DFT (PBEsol) predicts that kesterite-type Cu2ZnGeSe4 has a ΔE_f of -0.34 eV per atom.

PET-OMAD-S (machine-learned potential) gives ScAgZnAl (space group F-43m) (same cell size and shape as ScCuZnAl) a minimum optical phonon frequency ω_min at the Γ point (imaginary modes negative) of 145.7 cm-1.

DFT (LDA) gives ScZrIn6 (space group P4/mmm) a density of states within about 0.2 eV of the Fermi energy of 0.377 states/eV per atom.

DFT (PBEsol) predicts that Pt3Cd (space group P4/mmm) (same cell size and shape as Pt3Au) has a basal-plane ρλ of 5.718 10⁻¹⁶ Ω m² and a c-axis resistivity–mean free path product of 15.80 10⁻¹⁶ Ω m².

SCAN gives TaRhIr2 (space group P4/mmm) (remark: doubtful: it includes the strain energy of another functional's geometry) a ΔE_f of -0.76 eV per atom.

AM05 gives RbAgSi2 (space group P4/mmm) a cell volume per atom of 47.0 Å³ per atom.

DFT (r2SCAN) gives Ca3BBiO3 (space group P63/mmc) a total (electronic + ionic) dielectric constant of 13.0.

mBEEF gives Sn3As4 (space group P-43m) a cell volume per atom of 28.5 Å³ per atom.

DFT (PBEsol) gives Ba2MnZn2As2O2 (space group I4/mmm) a minimum optical phonon frequency ω_min at the Γ point (imaginary modes negative) of 62.37 cm-1.

MACE-MPA-0 (machine-learned potential) predicts that MgBi2ZrO6 (space group R-3) has a cell volume per atom of 14.3 Å³ per atom.

hybrid DFT (HSE06) predicts that ScZrZn (space group P4/nmm) has a ΔE_f of -0.23 eV per atom.

SevenNet-0 (machine-learned potential) gives Ba2TaNO3 (space group Cmcm) a minimum optical phonon frequency ω_min at the Γ point (imaginary modes negative) of 38.32 cm-1.

AM05 predicts that K2CaCdSb2 (space group P-4m2) (+2.4% uniaxial strain along [100]) has a cell volume per atom of 34.8 Å³ per atom.

DFT (PBEsol) gives KNa3C4N4 (space group Fmm2) a ΔE_f of -0.15 eV per atom.

DFT (r2SCAN) gives Mg2Ge2PN3 (space group C2) a directionally averaged hole effective mass (harmonic mean) of 1.004 m0, a G_Hill of 63.80 GPa, an isotropic Young's modulus in the Voigt–Reuss–Hill (VRH) scheme of 163.6 GPa, a maximum phonon frequency at Γ (simulation cell) of 685.2 cm-1, a MgGeP2–MgGeN2 mixing energy (I-42d endmembers as reference) of 139.8 meV atom⁻¹ and a polycrystalline Poisson's ratio ν (Hill average) of 0.282.

DFT (r2SCAN) gives SrCa4O5 (space group C2/m) ((001)-plane biaxial strain: +0.8%) a lattice constant a of 11.52 Å, a lattice constant b of 3.468 Å, a lattice parameter c of 8.437 Å, a calculated density of 3.723 g cm⁻³, a mean NN distance of 2.381 Å and a shortest Ca–neighbor distance in the first coordination shell of 2.345 Å.

PET-OMat-S (machine-learned potential) predicts that Ca2RhCuGa (space group Imm2) has a ΔE_f of -0.47 eV per atom.

SOGGA gives MgZn2S2Se (space group I-4m2) an elastic-constant Debye temperature T_D of 307.6 K.

DFT (r2SCAN) gives GeSi11 (space group P3m1) a directionally averaged hole effective mass (harmonic mean) of 0.245 m0.

SOGGA gives LiTiPdGa (space group F-43m) a computed minimum direct band gap of 1.316 eV.

WC gives Ti2NbMg (space group P4/mmm) a ΔE_f of 0.08 eV per atom.

DFT (PBEsol) gives La2AsSe (space group R-3m) (remark: without LO-TO splitting) a highest phonon wavenumber at q = 0 (without LO–TO splitting) of 181 cm-1.

PET-MAD-S 1.6 (machine-learned potential) gives ScZr4Cd (space group Cmmm) a cell volume per atom of 22.8 Å³ per atom.

PET-OMAD-S (machine-learned potential) predicts that MgMoRh2 (space group P4/mmm) has a cell volume per atom of 14.5 Å³ per atom.

DFT (PBEsol) predicts that InGa6P7 (space group Imm2) ((001)-plane biaxial strain: +2.4%) (remark: without LO-TO splitting) has a highest phonon wavenumber at q = 0 (without LO–TO splitting) of 367 cm-1.

DFT (PBEsol) gives Ge2SeS2 (space group Cc) a cell volume per atom of 29.4 Å³ per atom.

rigid-ion Morse (force field) predicts that Mg3Zn3SnO8 (space group C2/m) (remark: without LO-TO splitting) has a highest phonon wavenumber at q = 0 (without LO–TO splitting) of 817 cm-1.

DFT (PBEsol) predicts that Sc3CoNi2 (space group P4/mmm) has a density of states within about 0.4 eV of the Fermi energy of 0.663 states/eV per atom, a spin polarization P close to the Fermi level of 1.83 % and a maximum local spin moment of 0.390 Bohr magnetons.

DFT (PBEsol) gives GaPSSe3 (space group P1) (+1.5% biaxial strain in the (001) plane, other dimensions held) a minimum optical phonon frequency ω_min at the Γ point (imaginary modes negative) of 51.21 cm-1, an average electronic part of the relative permittivity of 7.131 and a directionally averaged long-wavelength refractive index of 2.671.

HISS predicts that Sr2Cu2SiGe (space group P-6m2) (remark: without LO-TO splitting) has a highest phonon wavenumber at q = 0 (without LO–TO splitting) of 279 cm-1.

PET-OMat-S (machine-learned potential) predicts that CoPt3Al4 (space group R3) (at a pressure of 3 GPa) (remark: without LO-TO splitting) has a highest phonon wavenumber at q = 0 (without LO–TO splitting) of 371 cm-1.

DFT (r2SCAN) gives pyrite-type RuS2 (at a pressure of 6 GPa) a cell volume per atom of 14.4 Å³ per atom. Experimentally, RuS2 (Pa-3) at ambient pressure has a volume of 14.72 Å³/atom (diffraction).